Simulation summary

Calculations on chalcopyrite AgInS2 (space group I-42d, tetragonal) with GGA-PBEsol yield an average volume per atom of 23.9 Å^3/atom. As measured, it has a volume of 24.16 Å³/atom (diffraction).
With LDA+U, we obtain for F6MoNi (space group R-3, rhombohedral) (-1.2% uniaxial strain along [0001]) a maximum spin magnetic moment on a single atom of 1.695 μB.
Calculations on C10H6O6 (space group C2/c, monoclinic) (at 1.5 GPa) with LDA yield a calculated E_gap of 2.26 eV.
With PET-OMat-S (machine-learned potential), we obtain for A15 SnZr3 a formation energy from the elements of -0.37 eV atom⁻¹.
Calculations on HgLi2MgN2 (space group R3m, rhombohedral) with HSE (remark: doubtful: it includes the strain energy of another functional's geometry) yield a formation energy from the elements of -0.11 eV atom⁻¹.
With CHGNet 0.3.0 (machine-learned potential), we obtain for Br6Cs2Te (space group Fm-3m, cubic) (on the lattice of Cs2TeI6) a K0 of 7 GPa.
With r²SCAN, we obtain for Cl6PdSr (space group R-3m, rhombohedral) a density of 3.127 g/cm3, a mean distance to the closest neighbouring atom of 2.412 Å, a lattice constant a of 10.05 Å, a unit-cell parameter c of 7.412 Å and an average distance from the Cl site to the atoms in its nearest-neighbour shell of 2.329 Å.
With HSE, we obtain for KIn6 (space group Pm-3m) an average volume per atom of 46.8 Å^3/atom.
Calculations on Hg3Te7Zn4 (space group R3m, rhombohedral) (-3% biaxial strain in the (0001) plane) with GW (G0W0 from r2SCAN) yield a calculated E_gap of 0.67 eV.
With SOGGA, we obtain for C22H10Cl4N2 (space group P-1) (remark: doubtful) an orientationally averaged effective hole mass (harmonic average) of 2.942 mₑ.
Calculations on C4H14F2CoN2O6 (space group P2_1/c, monoclinic) with HSE yield a formation energy from the elements of -0.90 eV atom⁻¹.
With r²SCAN, we obtain for Ba2CuInO3S (space group P4/nmm) (+3% shear strain between [110] and [001]) a mean distance to the closest neighbouring atom of 2.323 Å, a distance from oxygen to the closest atom in its first coordination shell of 2.106 Å and a maximum first-shell O–neighbour separation r_max of 2.125 Å.
With r²SCAN, we obtain for HfN5Zr4 (space group I4/mmm, tetragonal) (+2.25% biaxial strain in the (110) plane) a lattice constant a of 3.254 Å, a unit-cell parameter c of 23.39 Å, a density of 8.227 g/cm3, a mean distance to the closest neighbouring atom of 2.266 Å, a distance from zirconium to the closest atom in its first coordination shell of 2.266 Å and a maximum first-shell Zr–neighbour separation r_max of 2.375 Å.
With SevenNet-0+D3(BJ) (machine-learned potential), we obtain for PdS6Zr2 (space group P-1, triclinic) (remark: doubtful: it relaxed to a cell whose proportions differ from the given one's by over 8%) a formation energy from the elements of -1.16 eV atom⁻¹.
With r²SCAN, we obtain for Fe3Mn2NiPt2 (space group Pmm2, orthorhombic) (remark: not the ground state) a D(E) averaged from about 0.2 eV below to about 0.2 eV above EF of 0.570 states/eV per atom, a spin polarisation near the Fermi level of -47.82 % and a maximum spin magnetic moment on a single atom of 3.926 μB.
With HSE, we obtain for hexagonal LiO (+0.75% uniaxial strain along [1-100]) a calculated E_gap of 4.62 eV. As measured, unstrained LiO (P63/mmc) has an optical gap of 3.0 eV (powder, 295 K, UV/Vis diffuse reflectance).